DFT results

| Formula | Space group | Case | Theory | Remark | Result | lab value |
|---|---|---|---|---|---|---|
| Rb2CO3 | P21/c | electrons | r2SCAN + SOC | - | maximum PF/τ at room temperature 3.1 ×10¹⁰ W/(m K² s); maximum PF/τ at 600 K 8.8 ×10¹⁰ W/(m K² s); maximum PF/τ at 900 K 16 ×10¹⁰ W/(m K² s) | - |
| TbRhSi3 | I4mm | holes | DFT-HSE06 | - | maximum PF/τ at room temperature 0.13 ×10¹⁰ W/(m K² s); maximum PF/τ at 600 K 0.50 ×10¹⁰ W/(m K² s); maximum PF/τ at 900 K 0.71 ×10¹⁰ W/(m K² s) | - |
| Ca2 O7 Sb2 | Fd-3m | T/K = 600 | DFT-r2SCAN | - | phononic part of the thermal conductivity 5.4 W m⁻¹ K⁻¹; lattice thermal conductivity κl in the absence of isotopic disorder 5.5 W m⁻¹ K⁻¹; lattice thermal conductivity at a grain size of 100 nm 4.0 W m⁻¹ K⁻¹; lattice thermal diffusivity 1.8 mm²/s; CV 3.04 MJ/(m³ K); anharmonic phonon line width in % of frequency (heat-capacity-weighted average) 2.7 | - |
| β-TiBr3 | P63/mcm | at 600 K | r2SCAN+U+rVV10 | - | median phonon MFP for thermal transport 7.8 nm; median group velocity of heat-carrying phonons 2.4 km s⁻¹; median lifetime of heat-carrying phonons 3.3 ps | - |
| Hf1 O8 Sr6 | Fm-3m | - | DFT-r2SCAN | - | pressure dependence ∂νi/∂P of the highest-frequency vibration 3.4 cm-1/GPa; mode gamma of the highest-energy phonon 0.55; min. Grüneisen γ (modes ≥ 50 cm-1) 0.55; incompressibility 94 GPa | - |
| La3 O7 Sb1 | Cmcm | - | DFT-r2SCAN | - | band center of the strongest IR absorption 240 cm-1; integrated IR intensity (strongest peak) 1661 km/mol; total IR intensity 9804 km/mol; highest polar LO phonon frequency 691 cm-1 | - |
| M′-type SmTaO4 | - | electrons | DFT-HSE06 | - | S at carrier concentration 1e+18 cm⁻³ and T = 900 K -751 uV/K; S at carrier concentration 1e+19 cm⁻³ and T = 900 K -552 uV/K; S at carrier concentration 1e+20 cm⁻³ and T = 900 K -355 uV/K; S at carrier concentration 1e+21 cm⁻³ and T = 900 K -169 uV/K | - |
| K1 Li1 O5 Si2 | P2_1 | - | DFT-r2SCAN | - | K RMS displacement per axis at 0 K 0.067 angstrom; Li RMS displacement per axis at 0 K 0.079 angstrom; Si RMS displacement per axis at 0 K 0.043 angstrom; O RMS displacement per axis at 0 K 0.061 angstrom | - |
| BaCd2P2 | P-3m1 | at 300 K | r2SCAN+rVV10 | - | phononic part of the thermal conductivity for heat flow along the crystallographic a axis 6.0 W m⁻¹ K⁻¹; lattice thermal conductivity κl in the b direction 6.0 W m⁻¹ K⁻¹; lattice thermal conductivity along the c axis 4.7 W m⁻¹ K⁻¹ | - |
| P5 Y1 | P2_1/m | electrons | HSE06 + SOC | - | S at carrier concentration 1e+18 cm⁻³ and T = 900 K -360 uV/K; S at carrier concentration 1e+19 cm⁻³ and T = 900 K -357 uV/K; S at carrier concentration 1e+20 cm⁻³ and T = 900 K -176 uV/K | - |
| Li2 O13 Ti6 | C2/m | - | DFT-HSE06 | - | electronic dielectric constant 4.24; refractive index 2.06; linear birefringence 0.229; electronic zero-frequency reflectivity R(0) 0.120; high-frequency polarizability α∞ 32.2 Å³ per formula unit | - |
| K2PdSe2 | Immm | at 300 K | r2SCAN+rVV10 | - | median speed of the phonons responsible for heat conduction along the easiest heat-flow direction 2.1 km s⁻¹; τ_median of heat carriers along the axis of largest κ 7.0 ps | - |
| Hg1 Mg1 S2 | I-42d | T/K = 300 | DFT-r2SCAN | - | frequency at 50% cumulative lattice thermal conductivity for 100 nm grains 50 cm-1; frequency at 90% cumulative lattice thermal conductivity for 100 nm grains 272 cm-1 | - |
| S6 Sn2 Te1 | P-31m | - | HSE06 + SOC | - | Seebeck coefficient Sa of the undoped material at 900 K -362 uV/K; Seebeck tensor component Scc at 900 K without doping 319 uV/K | - |
| fresnoite-type Rb2V3O8 | - | - | r2SCAN+U and HSE06 | - | band center of the strongest IR absorption 809 cm-1; integrated IR intensity (strongest peak) 3434 km/mol; total IR intensity 9997 km/mol; highest polar LO phonon frequency 1050 cm-1 | - |
| BaDy2S4 | Pnma | at 300 K | r2SCAN+rVV10 | - | cubic-to-harmonic force ratio in percent at classical thermal displacements 18; percent 4-phonon contribution to τ⁻¹ of heat-carrying phonons 4; percent of lattice heat conduction due to interband phonon tunneling 5 | - |
| O5 Si1 Sn1 Sr1 | C2/c | electrons | r2SCAN + SOC | - | S at carrier concentration 1e+18 cm⁻³ and T = 900 K -531 uV/K; S at carrier concentration 1e+19 cm⁻³ and T = 900 K -335 uV/K; S at carrier concentration 1e+20 cm⁻³ and T = 900 K -154 uV/K | - |
| O3 S1 Sr1 | P2_1/m | - | DFT-r2SCAN | - | rms displacement of Sr along the a axis at 298 K 0.086 angstrom; b-axis RMS displacement of Sr at 298 K 0.093 angstrom; r.m.s. amplitude of thermal vibration of Sr along the c-axis at T = 298 K 0.094 angstrom; rms displacement of S along the a axis at 298 K 0.078 angstrom; b-axis RMS displacement of S at 298 K 0.089 angstrom; r.m.s. amplitude of thermal vibration of S along the c-axis at T = 298 K 0.083 angstrom | - |
| Mg1 Na2 O8 P2 Sr1 | C2/c | - | DFT-r2SCAN | - | maximum phonon frequency 1176 cm-1; mean phonon frequency 433 cm-1; Debye temperature from the mean lattice vibrational frequency 830 K; widest gap in the phonon density of states 362 cm-1; zero-point energy 80.4 meV per atom; cv at 298 K 0.707 J/g·K | - |
| BiCoIrO6 | P42nm | - | r2SCAN+U | - | r.m.s. amplitude of thermal vibration of Bi along the c-axis at T = 298 K 0.053 angstrom; root mean square atomic displacement (Bi, ⊥ c, 298 K) 0.065 angstrom; r.m.s. amplitude of thermal vibration of Co along the c-axis at T = 298 K 0.057 angstrom; root mean square atomic displacement (Co, ⊥ c, 298 K) 0.071 angstrom; r.m.s. amplitude of thermal vibration of Ir along the c-axis at T = 298 K 0.048 angstrom; root mean square atomic displacement (Ir, ⊥ c, 298 K) 0.054 angstrom | - |
| AgAlSe2 | P-4m2 | - | r2SCAN + SOC | - | Seebeck coefficient Sa of the undoped material at 900 K -528 uV/K; Seebeck tensor component Scc at 900 K without doping -574 uV/K | - |
| β-NaHSO4 | - | - | DFT-r2SCAN | - | cv at 298 K 0.878 J/g·K | - |
| Y6ZnGe2S14 | P3 | - | DFT-r2SCAN | - | band center of the strongest IR absorption 156 cm-1; integrated IR intensity (strongest peak) 1545 km/mol; total IR intensity 11317 km/mol; highest polar LO phonon frequency 434 cm-1 | - |
| In2 Mo1 O6 | P4_2/mnm | T/K = 300 | DFT-r2SCAN | - | median phonon MFP for thermal transport 21 nm; median group velocity of heat-carrying phonons 3.2 km s⁻¹; median lifetime of heat-carrying phonons 5.0 ps | - |
| Al1 In3 O6 | R-3 | - | DFT-r2SCAN | - | dE_g/dT due to thermal expansion at room temperature -0.15 meV/K; lattice expansion contribution to the zero-point renormalization of the band gap -54 meV; band gap shift at room temperature due to zero-point and thermal lattice expansion -78 meV | - |
| MgSnN2 | I-42d | holes | HSE06 + SOC | - | S at carrier concentration 1e+18 cm⁻³ and T = 600 K 762 uV/K; S at carrier concentration 1e+19 cm⁻³ and T = 600 K 564 uV/K; S at carrier concentration 1e+20 cm⁻³ and T = 600 K 367 uV/K; S at carrier concentration 1e+21 cm⁻³ and T = 600 K 179 uV/K | - |
| NH4NaPO3F·H2O | Pc | holes | HSE06 + SOC | The holes are so heavy that they may hop rather than move in bands, which the calculation assumes | S at carrier concentration 1e+18 cm⁻³ and T = 900 K 822 uV/K; S at carrier concentration 1e+19 cm⁻³ and T = 900 K 624 uV/K; S at carrier concentration 1e+20 cm⁻³ and T = 900 K 425 uV/K; S at carrier concentration 1e+21 cm⁻³ and T = 900 K 222 uV/K | - |
| Bi1 Fe1 O3 | R3m | - | PBEsol+U | - | single-crystal elastic constant C11 196 GPa; single-crystal elastic constant C12 92.7 GPa; single-crystal elastic constant C13 47.1 GPa; single-crystal elastic constant C33 160 GPa; single-crystal elastic constant C44 12.6 GPa; single-crystal elastic constant C14 -21.8 GPa | - |
| Ba2Si | Pnma | - | DFT-r2SCAN | - | mean phonon frequency 102 cm-1; Debye temperature from the mean lattice vibrational frequency 195 K; widest gap in the phonon density of states 45 cm-1; zero-point energy 19.0 meV per atom; cv at 298 K 0.241 J/g·K | - |
| Cu2 In2 S5 Zn1 | Cm | holes | HSE06 + SOC | - | S at carrier concentration 1e+18 cm⁻³ and T = 300 K 521 uV/K; S at carrier concentration 1e+19 cm⁻³ and T = 300 K 322 uV/K; S at carrier concentration 1e+20 cm⁻³ and T = 300 K 129 uV/K; S at carrier concentration 1e+21 cm⁻³ and T = 300 K 34 uV/K | - |
| Sc3AgGa5 | P-62m | - | DFT-r2SCAN | - | phonon energy at which the cumulative resistivity at 77 K reaches 50% of its total 11 meV | - |
| Mn1 O6 Sr2 W1 | P2_1/c | - | r2SCAN+U | - | average volume per atom 13.0 Å³ per atom | volume = 12.92 Å³/atom (diffraction) |